monoclinic Ca2CrTaO6 in No. 12, nickel incorporated on the chromium sublattice, 1/4 substitution / DFT (r2SCAN) (remark: not the ground state) / a: 9.414 Å / lattice parameter b: 5.465 Å / length of lattice vector c: 5.471 Å / avg. dopant–NN distance (6 neighbors): 2.009 Å / volume change per atom: -0.267 %
tetragonal CoPd12In3 in No. 123 / DFT (PBEsol) / a: 3.932 Å / length of lattice vector c: 15.68 Å
monoclinic Cs2TeO2F4 in No. 12 / DFT (r2SCAN) / a: 10.97 Å / lattice parameter b: 6.293 Å / length of lattice vector c: 5.062 Å
fluorite-type platinum dialuminide, cadmium incorporated on the platinum sublattice, 1/16 substitution / DFT (r2SCAN) / a: 5.927 Å / avg. dopant–NN distance (8 neighbors): 2.724 Å / volume change per atom: 1.163 %
orthorhombic Ba3Mg4Au4 in No. 71 / DFT (r2SCAN) / a: 4.449 Å / lattice parameter b: 8.512 Å / length of lattice vector c: 15.79 Å; vs measured: a = 4.479, b = 8.431, c = 15.642 Å (single crystal, single-crystal X-ray diffraction, on the paper's own axes)
tetragonal Ag2GaBO4 in No. 82 / hybrid DFT (HSE06) / a: 4.894 Å / length of lattice vector c: 7.547 Å / density: 6.617 g cm⁻³ / ⟨dNN⟩: 1.759 Å / closest atom–atom distance: 1.485 Å
monoclinic potassium tetrafluoropalladate(II) in No. 12 / hybrid DFT (HSE06) / a: 9.968 Å / lattice parameter b: 6.008 Å / length of lattice vector c: 4.237 Å / density: 3.417 g cm⁻³ / ⟨dNN⟩: 2.177 Å / angle between the a and c axes of the conventional cell: 93.44 deg; vs measured: a = 9.752, b = 5.976, c = 4.202 Å (single crystal, single-crystal structure determination, on the paper's own axes)
monoclinic Hf3Ti2Se8Te2 in No. 8 / r2SCAN+D3(BJ) / a: 14.35 Å / lattice parameter b: 3.705 Å / length of lattice vector c: 14.28 Å / density: 6.641 g cm⁻³ / ⟨dNN⟩: 2.620 Å / angle between the a and c axes of the conventional cell: 90.87 deg